Calculated properties

When AuSe in C2/m, #12 is calculated with PBE0, the lattice constant a is 9.692 Å, the lattice constant b is 3.682 Å, the lattice constant c is 6.358 Å and the cell angle β is 102.40 degrees. As measured, it has a = 8.355, b = 3.663, c = 6.262 Å (X-ray diffraction, on the paper's own axes).

When B2 RhGa in Pm-3m is calculated with LDA, the lattice constant a is 2.970 Å. In the lab, it shows a = 3.01 Å (CsCl type).

When KBiSe2 in R-3m is calculated with AM05, the lattice constant a is 4.259 Å and the lattice constant c is 23.078 Å. Experiment gives it a = 4.264, c = 23.029 Å (298 K, synchrotron powder diffraction).

When LuNiC2 in Amm2, #38 is calculated with PBE+D3, the lattice constant a is 3.420 Å, the lattice constant b is 4.467 Å and the lattice constant c is 5.919 Å. As measured, it has a = 3.45, b = 4.479, c = 5.986 Å (295 K, powder X-ray diffraction, on the paper's own axes).

When YbTe in Fm-3m, #225 is calculated with optB86b-vdW, the lattice constant a is 6.221 Å. Measurements on it find a = 6.36 Å.

We ran r2SCAN on NaSi3BO8 in P-1 and found that its lattice constant a is 6.818 Å, its lattice constant b is 7.194 Å, its lattice constant c is 7.441 Å, its cell angle α is 115.37 degrees, its cell angle β is 100.68 degrees and its cell angle γ is 107.03 degrees. Measurements on NaSi3BO8 (P-1) find a = 7.839, b = 12.373, c = 6.807 Å (triclinic feldspar, B ordered in T1o, single crystal, 300 K, C-1 setting, single-crystal X-ray diffraction, on the paper's own axes).

We ran PBE0 on CeCo3B2 in P6/mmm, #191 and found that its lattice constant a is 5.232 Å and its lattice constant c is 2.934 Å. Experimentally, it has a = 5.057 Å (298 K).

We ran HSEsol on K3Ta2AsSe11 in Cc, #9 and found that its lattice constant a is 14.847 Å, its lattice constant b is 13.036 Å, its lattice constant c is 9.857 Å and its cell angle β is 99.74 degrees.

When TiNiSb in F-43m is calculated with AM05, the lattice constant a is 5.867 Å. As measured, TiNiSb (F-43m) has a = 5.872 Å (diffraction).

We ran LDA on α-K2Hg3Sn2S8 and found that its lattice constant a is 19.232 Å, its lattice constant b is 9.711 Å and its lattice constant c is 8.218 Å. Measurements on K2Hg3Sn2S8 (Aea2) find a = 19.563, b = 9.853, c = 8.467 Å (single crystal, single-crystal X-ray diffraction, on the paper's own axes).

We ran MS2 on RuIn3 in P4_2/mnm, #136 and found that its lattice constant a is 6.988 Å and its lattice constant c is 7.237 Å. Experimentally, RuIn3 (P42/mnm) has a = 7.003, c = 7.247 Å (diffraction).

We ran rev-vdW-DF2 on monoclinic BiMnO3 in C2/c, #15 and found that its lattice constant a is 9.561 Å, its lattice constant b is 5.541 Å, its lattice constant c is 9.696 Å and its cell angle β is 108.70 degrees. As measured, it has a = 9.569, b = 5.602, c = 9.879 Å (single crystal, 4.8 K, single-crystal X-ray diffraction, on the paper's own axes).